Simulation summary

Formula  Symmetry  Case  Theory  Remark  Result  expt.
ordered BiSbSTe0.5Se1.5  Cm, No. 8  -  HSE06+D3(BJ)  -  energy relative to the composition-weighted average of BiSbSTe2 and BiSbSSe2 in their C2/m forms -8.422 meV atom⁻¹  -
RbZnP (rubidium zinc phosphide)  P4/nmm, No. 129  -  PBEsol  doubtful: the gap is so narrow that the bands may be crossed or inverted  calculated minimum direct band gap 0.167 eV  -
InGaAlP3  Cmc21  -  HSE06  -  calculated band-gap energy 2.10 eV  -
SbAl3BAs5  R3m  -  PET-OMat-S (machine-learned potential)  -  lowest optical-branch frequency at the BZ center (negative for an imaginary mode) 25.14 cm^-1  -
Be3CdZn3S7 (beryllium cadmium zinc sulfide)  R3m, No. 160  -  r2SCAN  -  lowest optical-branch frequency at the BZ center (negative for an imaginary mode) 35.00 cm^-1; lattice thermal conductivity at 300 K, averaged over x, y and z 11.52 W m⁻¹ K⁻¹; lattice thermal conductivity perpendicular to the c axis at 300 K 14.03 W m⁻¹ K⁻¹; c-axis component of the lattice thermal conductivity tensor at 300 K 6.499 W m⁻¹ K⁻¹; directionally averaged lattice thermal conductivity at 300 K without isotope scattering 12.16 W m⁻¹ K⁻¹  -
B2 VRu  -  -  r2SCAN  -  length of lattice vector a 2.986 Å; calculated density 9.481 g/cm^3; mean nearest-neighbor separation 2.586 Å  a = 2.99 Å (diffraction)
VPd2Pt intermetallic  P4/mmm, No. 123  -  HSE06  -  total magnetic moment per atom 0.37 μB/atom  -
MgS2 (magnesium sulfide)  Pnnm, No. 58  -  PBEsol  without LO-TO splitting  highest phonon wavenumber at q = 0 (without LO–TO splitting) 496 cm^-1  -
Na2AgF3 (sodium silver fluoride)  Immm, No. 71  -  HSE06  -  calculated band-gap energy 3.32 eV  -
ordered Mg0.2Zn0.8Se0.2Te0.8  R3m, No. 160  under 4 GPa pressure  r2SCAN  -  volume strain εV -6.807 %  -
2H-NbSe2  -  (0001) in-plane biaxial strain of +1.5%  LDA  -  calculated band-gap energy 0.00 eV  unstrained NbSe2 (P63/mmc): band gap 0 eV (a metal, no gap)
K2SeSO5  P1, No. 1  -  PBEsol  without LO-TO splitting  highest phonon wavenumber at q = 0 (without LO–TO splitting) 1087 cm^-1  -
BaZnAl3 intermetallic  I4mm, No. 107  -  PET-OMat-S (machine-learned potential)  without LO-TO splitting  highest phonon wavenumber at q = 0 (without LO–TO splitting) 274 cm^-1  -
InPO2  R-3m  -  r²SCAN-L  -  density of electronic states g(E) within roughly 0.2 eV on either side of the Fermi level 0.179 states/eV per atom; mean magnitude of the group velocity on the Fermi surface 8.796 10⁵ m/s  -
KBiO2 (potassium bismuth oxide)  C2/c, No. 15  +3% equibiaxial strain in (010), other strain components zero  r2SCAN  -  lowest optical-branch frequency at the BZ center (negative for an imaginary mode) 65.68 cm^-1; average high-frequency dielectric constant 3.823; orientationally averaged refractive index in the long-wavelength limit 1.955  -
WAlS4 (tungsten aluminum sulfide)  C2/m, No. 12  -  r2SCAN  -  volume 19.0 Å³ per atom  -